DFT-PBEsol run on LaIrAl3, slab cut parallel to the (100) plane, about 9 Å thick, with Ga for the outermost Al (remark: doubtful) finished: density of electronic states g(E) within roughly 0.2 eV on either side of the Fermi level = 0.618 states/eV per atom
DFT-PBEsol run on Sc2Mn2Fe3CoC2 [Fmmm] finished: avg. distance from Fe to its 2 NNs = 1.899 Å
DFT-r2SCAN run on BaSr5ZrO8 [Immm] finished: electron effective mass = 0.61 m₀
DFT-HSE06 run on HfSnS4, P substituting for S (next to 1 Hf and 2 Sn) in a sheet, 12.5% P finished: calculated largest energy gap near the Fermi level = 1.296 eV, calculated gap between the highest occupied and lowest unoccupied levels = 1.296 eV, net magnetic moment of the simulation cell (spin only) = 1 Bohr magnetons, largest local magnetic moment (spin contribution) = 0.509 Bohr magnetons
DFT-HSE06 run on ScTa2Ru(010) slab [Immm], 4.5 Å film (remark: doubtful: it includes the strain energy of another functional's geometry) finished: specific surface energy = 2.1 J m-2
PET-OMat-S+D3(BJ) (machine-learned potential) run on Li2PdBr6 [P-31m], neutral Li_i, 27-atom cell, from the pure elements finished: E_form = -2.6 eV
DFT-HSE06 run on Hf4AlP [P4/mcc], Y substituting for Hf, 1 in 16 finished: density of electronic states g(E) within roughly 0.4 eV on either side of the Fermi level = 0.483 states/eV per atom
DFT-r2SCAN run on Ge3Te4(010) slab [C2/m], 9.9 Å film (remark: doubtful: the cells may differ in a second way, such as a distortion that only some of them made, so their differences needn't come from the stated change) finished: electron work function = 4.8 eV
DFT-r2SCAN run on CuTa2O6(001) slab [P-1], 11.9 Å film (remark: not the ground state) finished: total magnetic moment per atom = 0.1 Bohr magnetons per atom
DFT-r2SCAN run on ZrCuSi(001) slab [Pnma], 7.2 Å film finished: specific surface energy = 2.4 J m-2
DFT-r2SCAN run on MoWO3 [R3c] finished: mass density = 10.29 g/cm^3, mean nearest-neighbor separation = 2.057 Å, a = 4.635 Å, cell length c = 17.07 Å, avg. distance from Mo to its 6 NNs = 2.106 Å, avg. distance from W to its 6 NNs = 2.092 Å
DFT-PBEsol run on Co2PtNi2 [I4/mmm] finished: total magnetic moment per atom = 1.0 Bohr magnetons per atom
PET-MAD-S 1.6 (machine-learned potential) run on Y5RhAu4 [P4/mmm] finished: mean atomic volume = 23 Å^3/atom
rMS-RPBEl run on Rb2Hg2SnI4(101) slab [I4/mmm], 6.3 Å film finished: E_vac − E_VBM = 4.5 eV
MS1 run on Zr4RuAlC2 [P-6m2], Ge_C, 1 in 8 finished: density of electronic states g(E) within roughly 0.4 eV on either side of the Fermi level = 0.535 states/eV per atom
DFT (LDA) run on CaPt2ZnSi [P4/nmm], neutral Zn_i, 30-atom cell, from the pure elements (remark: doubtful: it includes the strain energy of another functional's geometry) finished: E_form = 1.3 eV
DFT-r2SCAN run on La2PTe [R-3m], neutral V_P, 28-atom cell, from the pure elements finished: E_form = 4.5 eV
EAM (force field) run on D019 MoCo3 [P6_3/mmc] finished: mean atomic volume = 12 Å^3/atom; vs lab value: volume 11.69 Å³/atom (diffraction)
r²SCAN+rVV10 run on RhCo3Pt [R3m], (11-20) surface, 7.8 Å film finished: total magnetic moment per atom = 1.4 Bohr magnetons per atom
DFT-HSE06 run on Ca2MnPt4Ga3 [P-4m2], neutral Ca_Pt (site 2 of 3), 30-atom cell finished: density of electronic states g(E) within roughly 0.4 eV on either side of the Fermi level = 0.349 states/eV per atom, spin polarization near E_F = -3.75 %, net magnetic moment of the simulation cell (spin only) = 13.69 Bohr magnetons, largest local magnetic moment (spin contribution) = 4.317 Bohr magnetons
r²SCAN+SOC run on pyrite-type IrO2, Se_Ir, 1 in 16 finished: substitutional energy = 2.3 eV
DFT-HSE06 run on Cd4ZnS5(11-20) slab [R3m], 6.1 Å film finished: specific surface energy = 0.4 J m-2
DFT-PBEsol run on Sc4Ag2CuAl(11-20) slab [R-3m], 11.8 Å film finished: specific surface energy = 1.4 J m-2
DFT (LDA) run on Rh7Pt5 [C2/m], Au_Pt (next to 3 Pt and 9 Rh), 6.67% Au finished: density of electronic states g(E) within roughly 0.4 eV on either side of the Fermi level = 1.587 states/eV per atom
DFT-HSE06 run on SrIn2Bi, slab cut parallel to the (100) plane, about 10 Å thick (on the ordered crystal's own axes), with Al for the outermost In finished: electron work function = 4.1 eV
SOGGA run on IrCu7 [Fm-3m], neutral V_Ir, 32-atom cell finished: density of electronic states g(E) within roughly 0.4 eV on either side of the Fermi level = 0.495 states/eV per atom
r²SCAN+SOC run on Ta15W [Pm-3m] finished: density of electronic states g(E) within roughly 0.4 eV on either side of the Fermi level = 1.235 states/eV per atom
TASK run on GaAl3P2As2 [P3m1] finished: calculated smallest valence-to-conduction band gap at the same k-point = 2.452 eV
SevenNet-0 (machine-learned potential) run on YIn3Te4 [R-3m], neutral In interstitial, 32-atom cell, from the pure elements finished: E_form = 0.6 eV
DFT-r2SCAN run on SrRh2Sn2(100) slab [I4/mmm], 8.8 Å film finished: specific surface energy = 1.1 J m-2
DFT-PBEsol run on InAl5N3As3 [Cm], neutral V_As (site 1 of 3), 36-atom cell, from the pure elements finished: E_form = 1.4 eV
DFT-PBEsol run on Gd2SiO5 [P2_1/c], Sb_Si, 1 in 4 finished: a = 9.335 Å, length of lattice vector b = 6.951 Å, cell length c = 6.757 Å, average distance from the dopant site to its 4 nearest neighbors = 1.978 Å, ΔV_atom/V_atom = 4.064 %